[ωB97M-V//ωB97X-D3(BJ)] gaseous GeCpCl3, name: trichloro(cyclopentadienyl)germane: energy of the relaxed cation relative to the cation at the neutral geometry = -0.34 eV, ΔE_relax (anion, neutral geometry → anion geometry) = -1.21 eV
[ωB97M-V/SMD//B3LYP-D4] aqueous Si–N cleavage of the Si(NH2)2F-N(SiH3)2 cluster model of SiN_x with water as the reactant and H3PO4 as the promoter, 3 additional explicit waters, etchant concentration 1 mol/L, associative mechanism, alternative to the lowest-energy path located (remark: this method missed its lab check; ωB97M-V's Si-N barriers are far below those from measured etch rates): ΔG‡(25 °C, largest rise from reactants or any earlier minimum) = 39.0 kJ mol⁻¹
[ωB97M-V/C-PCM//B3LYP-D4] Si(CH3)2(OH)–OSiH3 + HF2⁻(aq) (Si–O cleavage, low-k SiCOH cluster model), microsolvated by 3 extra waters, 1 mol/L etchant, associative route (remark: this method missed its lab check): Gibbs free energy of the reactant complex relative to the separated reactants at 25 °C = 24.9 kJ mol⁻¹, activation free energy from the separated reactants to the first transition state (Si–F bond formation) at 25 °C = 68.8 kJ mol⁻¹, relative Gibbs energy of the intermediate adduct (25 °C, separated reactants taken as zero) = 66.0 kJ mol⁻¹, relative Gibbs energy of TS2 (Si-O cleavage and H transfer, 25 °C, separated reactants = 0) = 67.1 kJ mol⁻¹, Gibbs free energy change from the separated reactants to the product complex at 25 °C = 22.3 kJ mol⁻¹
[r²SCAN] LaIrP [I41md]: length of lattice vector a = 4.166 Å, lattice parameter c = 14.277 Å [experiment: a = 4.149, c = 14.278 Å (X-ray diffraction)]
[LAK on r²SCAN geometries] amorphous In-Ga-Zn oxide (In:Ga:Zn = 2:1:3), hydroxyl's H at interstitial H (charge -1; with two electrons trapped on metals) (remark: such values missed their lab check, which had only other elements; a learned potential made the glass; most sites may ionize in a larger cell; most sites include a lasting rearrangement of the glass; most sites are probably less stable than at charge +1): ²H quadrupole coupling e²qQ/h (C_Q), average magnitude over 8 sites = 0.199 MHz, ²H C_Q magnitude (min. of 8 sites) = 0.082 MHz, highest absolute value of C_Q(²H) across 8 sites = 0.283 MHz, standard deviation (1σ) of the magnitude of the ²H quadrupolar coupling constant C_Q over 8 sites = 0.084 MHz
[RPBE//r²SCAN+rVV10] molybdenum (110) surface, bare before adsorption, with 1.2 × 10¹⁴ Cl atoms/cm² adsorbed, reaction 1/2 Cl2(g) → Cl(surface), A = 0.84 nm² per surface cell (remark: r2SCAN+rVV10 missed its lab check): cumulative average reaction energy up to this coverage, starting from zero = -2.54 eV
[r²SCAN+rVV10] hydrogenated amorphous carbon (a-C:H) with 36% H (modelled as C96H54), one Kr atom, at one cell's bottleneck, centred 1.49 Å from the nearest atom of the undisturbed glass, closest contact Kr to H 1.94 Å (remark: the glass is a bond-switching model): distance covered in the barrier-crossing hop = 6.9 Å, largest net atomic displacement in the glass network on barrier crossing = 0.4 Å, activation energy for that single hop out of the shallower well (coarser computational settings) = 3.67 eV, single-hop migration barrier from the deeper site (coarser settings) = 4.63 eV
[RPBE//rev-vdW-DF2] elementary step CH3CH(CH3)NH2* + * → CH3CH(CH3)NH* + H* on CoSi2(111) with Si termination (remark: not checked against measurements): reaction energy with each species adsorbed separately = -0.12 eV
[PBE0-D3(BJ)//ωB97X-D3(BJ)] gas-phase dissociative electron attachment e⁻ + SiMe2(tBu) → SiMe(tBu)⁻ + CH3 (remark: not checked against measurements): 0 K thermochemical limit for the reaction = 2.13 eV
[PBEsol on rescaled r²SCAN geometries] Al3Sc [Pm-3m], free-standing 1.84 nm thick (100) film, 9 atomic layers, both faces Al-terminated, 300 K, current along [010] (remark: not checked against measurements): ballistic Landauer conductance per unit width at μ − EF = -0.2 eV = 13.6 G₀/nm, ballistic Landauer conductance per unit width at μ − EF = -0.1 eV = 12.8 G₀/nm, ballistic Landauer conductance per unit width at μ − EF = +0.1 eV = 10.7 G₀/nm, ballistic Landauer conductance per unit width at μ − EF = +0.2 eV = 11.0 G₀/nm
[HSE] DB_Si (Si2O back-bond configuration) with added F near the Al2O3/Si(001) interface, interface 2 (lower Si(001) face in contact with Al2O3), 0.6 Å into the Si (remark: one site in one model): total spin moment in charge state 0 = 0.00 μ_B, shortest bond distance from the F atom, to a neighbouring Si, charge state 0 = 1.619 Å, intrinsic atomic orbital (IAO) partial charge of F in charge state 0 = -0.53 e
[ωB97M-V/C-PCM//B3LYP-D4] process Si(CH3)3(OSiH3) + HF → SiF(CH3)3 + SiH3(OH) in the aqueous phase, 1 mol dm⁻³ in pure water, undissociated forms, no explicit solvent (remark: checked against only a few measurements): Gibbs free energy of reaction at 25 °C = -33.4 kJ mol⁻¹
[rev-vdW-DF2//r²SCAN+rVV10] Si(001)-2x1:H, reaction H* + H* → H2(g) (recombinative desorption) with one atom from each of two neighbouring top atoms that aren't dimerised (GeH-H and GeH-H), lateral cell area of 2.36 nm² (remark: not checked against measurements): reaction energy including product desorption = -0.15 eV, reaction energy with products still adsorbed = -0.17 eV, desorption energy of the gaseous product = 0.03 eV
[ωB97M-V without VV10//ωB97X-D3(BJ)] gaseous Si(vinyl)3, name: trivinylsilicon: dipole moment = 0.46 D
[HSE06 on r²SCAN geometries] amorphous indium gallium zinc oxide with an atomic ratio of In:Ga:Zn = 4:2:3, O atom (bonded to 3 In at 2.06 to 2.12 Å), pristine, quenched model 4 (remark: such values missed their lab check; a learned potential made the glass): ¹⁷O QCC (C_Q) = 5.53 MHz
[HSE06 on r²SCAN+rVV10 geometries] monoclinic (P21/c) ZrO2 with Sc on 12.5% of the cation sites and Ta on 12.5% of the cation sites, stress-free, one quasi-random Zr24Sc4Ta4O64 cell (remark: not checked against measurements): computed electronic band gap (counting any defect levels) = 4.92 eV
[HSE06 + Boltzmann transport with a constant relaxation time] Zr3Al [Pm-3m], r2SCAN structure (remark: the same calculation in r2SCAN missed its lab check on Hall coefficients for a constant mean free path; the mean Hall coefficient's sign depends on the scattering that is assumed): normal Hall coefficient at 295 K (low field, negative for n-type conduction) = 1.91 ×10⁻¹⁰ m³/C
[TASK] O vacancy in the vicinity of the a-SiO2/a-Al2O3 interface, site with 1 Al and 1 Si neighbors in amorphous SiO2, 1.4 Å away from interface 2 (remark: one site in one model; a metastable level in HSE06; not converged with the cell's size; the same calculation in HSE06 missed its lab check): thermodynamic charge-state transition energy (+2/+1) measured from the valence band top of amorphous Al2O3 = 3.20 eV, thermodynamic charge-state transition energy (+1/0) measured from the valence band top of amorphous Al2O3 = 2.69 eV
[a collision-limit estimate on CCSD(T)//PBE0-D3(BJ)] the gas-phase reaction PEt3 → PEt2 + Et (remark: not checked against measurements): log10 of an upper bound on the high-pressure rate constant in s⁻¹ at 200 °C = -12.4, log10 of an upper bound on the high-pressure rate constant in s⁻¹ at 300 °C = -6.7, log10 of an upper bound on the high-pressure rate constant in s⁻¹ at 400 °C = -2.7
[harmonic transition-state theory on optB88-vdW//rev-vdW-DF2] reaction Rh(EtCp)(chd)* → Rh(cyclo[CH2CHCHCHCHCH])(EtCp)* + H* on Rh(211), chd: 1,3-cyclohexadiene (remark: the same calculation in rev-vdW-DF2 missed its lab check on barriers; a bond is so stretched that an adsorbate may be little more than its pieces; further bonds break past the saddle): log₁₀(k_−1/s⁻¹), reverse step, per site with θ = 1 for each reacting adsorbate, T = 300 °C = -5.5
[PBEsol (partly with r²SCAN force constants) + T-matrix and Boltzmann transport] tetragonal rutile SnO2, C at the Sn position, neutral, off-site C, vacancy–interstitial-like, directionally averaged (remark: the same calculation in r2SCAN missed its lab check): lattice heat conductivity for 1 × 10¹⁷ defects per cubic centimetre at room temperature = 38.3 W/m·K, κL at room temperature with 1 × 10¹⁸ defects/cm³ = 37.8 W/m·K, kL (300 K, defect conc. 1e19 cm⁻³) = 33.8 W/m·K, lattice thermal conductivity (LTC) with 1 × 10^20 defects/cm^3 at room temperature = 20.1 W/m·K, lattice thermal conductivity at room temperature for a defect concentration of 1 × 10²¹ cm⁻³ = 7.52 W/m·K
[transition-state theory on PBE0-D3(BJ) with Lindemann falloff] gas-phase reaction Al(CH3)BrCl → AlBr + CH3Cl (remark: the same calculation in ωB97M-V missed its lab check on main-group rates): log10 k (s⁻¹) at 300 °C in 100 Pa N2 = -24.4
[r²SCAN+rVV10] HCl/Pt(111), clean surface, not dissociated, surface concentration 0.94E14 cm-2 (remark: at best metastable, as a reacted form is lower in r2SCAN+rVV10): shortest bond from adsorbate Cl to surface Pt = 2.76 Å, largest Cl-H bond length change upon adsorption = 0.020 Å
[RPBE] Pd_3 cluster on the bare (0001) surface of θ-TaN with Ta as the outermost layer, lowest-lying isomer found, unreacted with the support (remark: the same calculation in r2SCAN+rVV10 missed its lab check; this method wrongly makes the bulk metal magnetic): formation energy per atom with respect to bulk metal = -1.21 eV